Simulation summary

Compound	Space group	Case	measured	Functional	Remark	Result
orthorhombic AgHf₂	Cmmm	-	-	MS2	doubtful: it includes the strain energy of another functional's geometry	heat of formation 0.11 eV/atom
Y4Bi2NbSbSe14	C2/m	-	-	PBEsol	doubtful: it includes the strain energy of another functional's geometry	heat of formation -0.92 eV/atom
orthorhombic WSnO₅	Pmc2₁	-1% [001] uniaxial strain	-	HSE06@PBE	-	calculated minimum direct band gap 3.611 eV
monoclinic ordered Ge₀.₂₅Si₀.₇₅O₂	C2/m	-	-	PBE	-	average volume per atom 8.5 Å3/atom
WC-type NbN	P-6m2	under 6 GPa pressure	-	r2SCAN	-	volume change -1.744 %
FeCoNi2B4	Pmm2	+1.5% shear strain between [100] and [010]	-	PBE	-	average nearest-neighbor distance 1.952 Å; shortest bond length from Fe to its first coordination sphere 2.076 Å; d_max from Fe to its first coordination shell 2.160 Å
monoclinic VPtNa₂O₄	C2/m	-	-	PBE	-	average distance from the Pt site to its 6 nearest neighbors 2.672 Å
monoclinic MnTl₂Cs₂O₄	P2₁/m	-	-	r2SCAN	-	largest single-site spin moment (m_max) 2.700 μB
Co2NiSi6	P-3m1	-	-	PBEsol	-	average DOS within approximately ±0.2 eV of the Fermi level 0.220 states/eV per atom
monoclinic Co₃CdO₄	Pm	-	-	PBE	not the ground state	average volume per atom 13.0 Å3/atom
Ti	Fm-3m	-	Ti (P63/mmc): Poisson's ratio = 0.31 (polycrystal, 298 K); Ti (hcp, P63/mmc): Young's modulus = 110 GPa; Ti (hexagonal, P63/mmc): shear modulus = 44 GPa	CHGNet 0.3.0 (machine-learned potential)	-	Hill shear modulus 6.06 GPa; polycrystalline Young's modulus (Hill) 17.76 GPa; C11 87.93 GPa; C12 81.39 GPa; C44 9.17 GPa; Voigt-Reuss-Hill Poisson ratio ν_VRH 0.465
monoclinic CrMoSi₂	P2₁	-1.6% (100) biaxial strain	-	r2SCAN	-	average volume per atom 12.9 Å3/atom
matlockite PbFCl	-	under 2 GPa pressure	PbFCl (P4/nmm) at ambient pressure: volume = 20.32 Å³/atom (diffraction)	PBEsol	-	average volume per atom 20.0 Å3/atom
Zr4BNS2	P-3m1	-	-	PET-OMat-S (machine-learned potential)	without LO-TO splitting	highest-frequency Γ mode without LO–TO splitting 567 cm-1
hexagonal NiZr₆Te₂	P-62m	+2.4% (0001) biaxial strain	-	PBEsol	-	average DOS within approximately ±0.2 eV of the Fermi level 0.683 states/eV per atom; strain energy Es 15.93 meV atom⁻¹; average in-plane stress (σxx + σyy)/2 (tensile > 0) 4.839 GPa
ZnSiO3	Ibam	+1.5% uniaxial strain along [100]	-	HSE06@PBE	-	calculated minimum direct band gap 5.617 eV